| formula | space group | case | functional | remark | result | experimental value |
|---|---|---|---|---|---|---|
| GeSiO4 | P21 | (100) surface, 4.4 Å film | PBE0@PBE | - | calculated Eg 6.99 eV | - |
| SnGe(11-20) surface | R-3m | H-capped slab of thickness 4.4 Å | r²SCAN | - | electron affinity (EA) 3.52 eV | - |
| InGaSe2 | P3m1 | sheet, 1 layer | PET-OMat-S (machine-learned potential) | doubtful: it includes the strain energy of another functional's geometry | formation enthalpy -0.53 eV atom⁻¹ | - |
| HfSSe | Cm | sheet, layer number N = 1 | GGA-PBE | - | electron affinity (EA) 5.14 eV | - |
| TiSnS4 | P2/m | sheet, 2 layers | LDA | - | WF 6.54 eV | - |
| tungsten diarsenide(100) surface | C2/m | d_slab = 7.9 Å | GGA-PBE | - | WF 4.54 eV | - |
| silica | - | (110) film, thickness t ≈ 11 Å | HSE | - | calculated Eg 5.46 eV | - |
| SnCSi | P3m1 | - | GGA-PBEsol | - | a 3.640 angstrom; c 8.998 angstrom; mass density 5.107 g/cm³; average nearest-neighbour interatomic distance 2.110 angstrom; minimum atomic pair distance r_min 1.896 angstrom | - |
| Sc2AlAs3(001) surface | Immm | d_slab = 5.7 Å | GGA-PBEsol | - | DOS within ~0.2 eV of EF 0.540 states/eV per atom | - |
| KRb3Na4Te4 | P-43m | - | r²SCAN | doubtful | hole effective mass mh* harmonically averaged over directions 7.421 m₀ | - |
| Pd3Ni4Ge4Si | Fmm2 | Zn_Pd defect (site 1 of 2), 1-in-6 replacement | r²SCAN | - | DOS within ~0.4 eV of EF 0.436 states/eV per atom | - |
| CuRu3 | Pm-3m | - | GGA-PBEsol | - | bulk modulus 283 GPa | - |
| Al2InGa3Sb6 | Cm | (010) surface, 6.6 Å film | HSE03 | - | electron affinity (EA) 4.57 eV | - |
| TiW2CN2 | P-6m2 | Bi_W defect, 1-in-8 replacement | r2SCAN+rVV10 | - | substitution energy 8.22 eV | - |
| GeSn5N8 | Pm | - | GGA-PBEsol | doubtful: the gap is so narrow that the bands may be inverted | hole effective mass mh* harmonically averaged over directions 2.143 m₀ | - |
| Al5PAs3Sb | Imm2 | - | GGA-PBE | without LO-TO splitting | highest phonon wavenumber at q = 0 (without LO–TO splitting) 405 cm⁻¹ | - |
| gold(111) surface | Fm-3m | d_slab = 21.2 Å | GGA-PBEsol | - | surface formation energy 0.98 J/m² | Au (Fm-3m): mean surface energy = 1.41 J/m² (near melting point) |
| 2H-aluminum nitride | - | neutral Al_i defect, N-rich limit, 48-atom supercell | r²SCAN | - | formation energy E_f 13.48 eV | - |
| CSi7 | P-4m2 | - | GGA-PBE | - | DOS within ~0.4 eV of EF 0.069 states/eV per atom | - |
| GaAl3N4 | Pm | - | GGA-PBE | - | calculated largest energy gap near the Fermi level 3.387 eV; calculated occupied-unoccupied gap 3.387 eV | GaAl3N4 (alloy, P63mc): band gap = 5.2 eV (film, doped, 295 K, photoluminescence) |
| Sr2TiSnO6(100) surface | I4/m | d_slab = 11.2 Å | rev-vdW-DF2 | - | electron affinity (EA) 3.89 eV | - |
| Ca2ZnN2 | I4/mmm | - | r²SCAN | - | calculated Eg 1.01 eV | band gap = 1.6 eV (crystalline Ca2ZnN2, powder) |
| CuPt-ordered Ga2PAs | R3m | (11-20) surface, 3.9 Å film | GGA-PBEsol | - | electron affinity (EA) 3.76 eV | - |
| TaNbO5(100) surface | Pmn21 | d_slab = 9.6 Å | HSE06@PBE | - | calculated Eg 4.11 eV | - |
| SnBiSbS4 | - | sheet | GGA-PBEsol | doubtful | VBM depth below vacuum 5.88 eV | - |
| Na2MnCl4 | Pbam | (010) surface, 6.0 Å film | GGA-PBE | - | surface formation energy 0.22 J/m² | - |
| Mg3STe2 | C2/m | - | r²SCAN | - | calculated Eg 0.90 eV | - |
| NbPbS2 | P63/mmc | - | SCAN | doubtful | DOS within ~0.4 eV of EF 0.327 states/eV per atom | - |
| InAs | Pa-3 | - | GGA-PBEsol | - | mean atomic volume 25.6 Å3/atom | InAs (F-43m): volume = 27.79 Å³/atom (diffraction) |
| Al5P4As | Imm2 | (100) surface, 7.8 Å film | GGA-PBEsol | - | calculated direct gap Eg,dir 1.329 eV | - |
| MgCd2Pr | Fm-3m | - | GGA-PBE | - | mean atomic volume 25.2 Å3/atom | - |
| LaGaAl | - | (100) film, thickness ≈ 13 Å, indices referred to the ordered cell, Sn substituted for the outermost Al | vdW-DF-C09 | - | DOS within ~0.2 eV of EF 0.906 states/eV per atom | - |